Calculated properties

Formula	Symmetry	System	experiment	Functional	Result
Fe3Al	Fm-3m, cubic	+0.75% uniaxial strain along [110]	unstrained Fe3Al (Fm-3m): saturation moment per atom = 1.3 μB	HSE06 hybrid DFT	magnetization M 1.99 μB/atom
Ti2Ni4ZnAl	P-3m1	-	-	DFT-LDA	average volume per atom 12.4 Å3/atom
CO2	Pbcn	at 4.5 GPa	CO2 (Pa-3) at ambient pressure: volume = 14.82 Å³/atom (150 K, diffraction)	DFT-LDA	average volume per atom 10.4 Å3/atom
Y2CF2	P-3m1	-	-	DFT (PBEsol)	calculated energy gap 1.05 eV
Zn3BeN2O	P4/mmm, tetragonal	-	-	MACE-MPA-0 (machine-learned potential)	elastic stiffness c44 32.96 GPa; polycrystalline Poisson's ratio ν (Hill average) 0.378; polycrystalline longitudinal sound velocity 5.957 km/s; transverse elastic wave velocity in the polycrystal 2.639 km/s; Debye characteristic temperature from elastic data 405.6 K
NaBaTiBiO6	F-43m, cubic	-	-	HSE06 hybrid DFT	average volume per atom 13.1 Å3/atom
K2CP2	C2/m, monoclinic	-	-	HSE06 hybrid DFT	average volume per atom 29.7 Å3/atom
Mg2BeCd3Te6	P3m1	-	-	HSE06 hybrid DFT	formation energy per atom -0.66 eV atom⁻¹